When S$_{P}$ (site 4 of 6) in GaAl$_2$P$_3$ in Pm (1-in-12 replacement) is calculated with HSE06, the computed widest band gap in the vicinity of the Fermi level is 1.976 eV and the computed highest occupied to lowest unoccupied eigenvalue gap is 0.000 eV. We ran DD-r2SCANH on Sn$_{Si}$ (site 1 of 4) in SiO$_2$ in P1 (1-in-16 replacement) and found that its computed widest band gap in the vicinity of the Fermi level is 10.04 eV and its computed highest occupied to lowest unoccupied eigenvalue gap is 10.04 eV. Measurements on undoped SiO2 (phase not stated) find a band gap of 9.0 eV (indirect). We ran HSE06 on Pb$_{Nb}$ in lithium niobite (LiNbO$_2$) (1-in-8 replacement) (remark: doubtful) and found that its computed widest band gap in the vicinity of the Fermi level is 0.475 eV. When Sb$_{Ti}$ in Ba$_3$HfTi$_2$O$_9$ in P-3m1 (1-in-6 replacement) is calculated with r2SCAN+D3(BJ), the computed widest band gap in the vicinity of the Fermi level is 2.837 eV and the computed highest occupied to lowest unoccupied eigenvalue gap is 0.000 eV. When AlB$_2$As$_3$ in P3m1 is calculated with TASK, the computed widest band gap in the vicinity of the Fermi level is 1.011 eV and the computed highest occupied to lowest unoccupied eigenvalue gap is 1.011 eV. When V$_{Zr}^{0}$ in a sheet of HfZrS$_4$ (24 atoms per supercell) is calculated with sX-LDA, the computed widest band gap in the vicinity of the Fermi level is 1.603 eV and the computed highest occupied to lowest unoccupied eigenvalue gap is 1.603 eV. When KNa$_2$ScBr$_6$ in R3 is calculated with PBEsol, the computed widest band gap in the vicinity of the Fermi level is 3.429 eV and the computed highest occupied to lowest unoccupied eigenvalue gap is 3.429 eV. We ran PBEsol on O$_{N}$ (site 2 of 4) in MgAl$_6$HfN$_8$ in C2/m (1-in-16 replacement) and found that its computed widest band gap in the vicinity of the Fermi level is 1.328 eV and its computed highest occupied to lowest unoccupied eigenvalue gap is 0.000 eV. We ran HSE06 on P$_{O}$ (next to 1 In and 2 Ta) in wolframite InTaO$_4$ (dopant: P, 3.12%) and found that its computed widest band gap in the vicinity of the Fermi level is 2.057 eV, its computed highest occupied to lowest unoccupied eigenvalue gap is 2.057 eV, its M$_{tot}$ per cell is 1 μ_B and its maximum site-projected spin moment is 0.452 μ_B. We ran HSE06 on Tl4PbTe3 in I4/mcm and found that its computed widest band gap in the vicinity of the Fermi level is 0.414 eV and its computed highest occupied to lowest unoccupied eigenvalue gap is 0.414 eV. Experimentally, it has a band gap of 0.19 eV (tetragonal, single crystal, ellipsometry / UV-vis diffuse reflectance). When Cr$_{In}$ in orthorhombic InS (1-in-16 replacement) is calculated with vdW-DF-cx (remark: doubtful), the computed widest band gap in the vicinity of the Fermi level is 0.323 eV and the computed highest occupied to lowest unoccupied eigenvalue gap is 0.323 eV. As measured, undoped InS (β, orthorhombic, Pnnm) has a band gap of 2.07 eV (indirect). We ran HSE06 on CdHgS2 in I-42d and found that its computed widest band gap in the vicinity of the Fermi level is 1.238 eV and its computed highest occupied to lowest unoccupied eigenvalue gap is 1.238 eV. We ran HSE06 on As$_{Bi}$ in Sr$_3$Bi$_2$ in P-3m1 (1-in-12 replacement) and found that its computed widest band gap in the vicinity of the Fermi level is 0.747 eV and its computed highest occupied to lowest unoccupied eigenvalue gap is 0.747 eV. We ran HSE06 on Cl$_{Te}$ in Cd$_3$ZnSe$_3$Te in R3m (1-in-4 replacement) and found that its computed widest band gap in the vicinity of the Fermi level is 1.340 eV and its computed highest occupied to lowest unoccupied eigenvalue gap is 0.000 eV. We ran DD-r2SCANH on Sr$_{K}$ in K$_2$B$_2$S$_7$ in P-1 (1-in-8 replacement) and found that its computed widest band gap in the vicinity of the Fermi level is 2.743 eV, its computed highest occupied to lowest unoccupied eigenvalue gap is 2.743 eV, its M$_{tot}$ per cell is 1 μ_B and its maximum site-projected spin moment is 0.263 μ_B. We ran HSE12 on Ge substituting for As in Ga4P3As in P2221 (1 in 4) and found that its computed widest band gap in the vicinity of the Fermi level is 1.618 eV and its computed highest occupied to lowest unoccupied eigenvalue gap is 0.000 eV. As measured, GaP0.75As0.25 (alloy, F-43m) has a band gap of 2.12 eV (300 K, indirect, single-crystal epitaxial film, optical measurement). We ran PBEsol on sodium at the barium position (Na(Ba)) in 2H-BaNiO3 (sublattice concentration 1/6) and found that its computed widest band gap in the vicinity of the Fermi level is 1.140 eV and its computed highest occupied to lowest unoccupied eigenvalue gap is 0.000 eV. We ran WC on Al$_5$P$_3$As$_2$ in C2 and found that its computed widest band gap in the vicinity of the Fermi level is 1.374 eV and its computed highest occupied to lowest unoccupied eigenvalue gap is 1.374 eV. We ran HSE06 on V$_{S}^{0}$ (site 3 of 5) in CdHg$_3$ZnS$_5$ in Cm (30 atoms per supercell) and found that its computed widest band gap in the vicinity of the Fermi level is 1.457 eV and its computed highest occupied to lowest unoccupied eigenvalue gap is 1.457 eV. When AgCd$_2$InS$_4$ in Cm is calculated with DSH, the computed widest band gap in the vicinity of the Fermi level is 1.715 eV and the computed highest occupied to lowest unoccupied eigenvalue gap is 1.715 eV. We ran HSE06 on Li$_{i}^{0}$ in SnGeSiO$_6$ in P312 (27 atoms per supercell) and found that its computed widest band gap in the vicinity of the Fermi level is 4.047 eV and its computed highest occupied to lowest unoccupied eigenvalue gap is 0.000 eV. We ran ωB97X on Ba2Lu2O5 in P4/mmm and found that its computed widest band gap in the vicinity of the Fermi level is 8.238 eV and its computed highest occupied to lowest unoccupied eigenvalue gap is 8.238 eV. We ran HSE06 on MgInAlTe$_4$ in I-4 and found that its computed widest band gap in the vicinity of the Fermi level is 2.197 eV and its computed highest occupied to lowest unoccupied eigenvalue gap is 2.197 eV. We ran DD-r2SCANH on Ti substituting for Ge (site 2 of 3) in CaGe2O5 in P-1 (1 in 12) and found that its computed widest band gap in the vicinity of the Fermi level is 6.177 eV and its computed highest occupied to lowest unoccupied eigenvalue gap is 6.177 eV.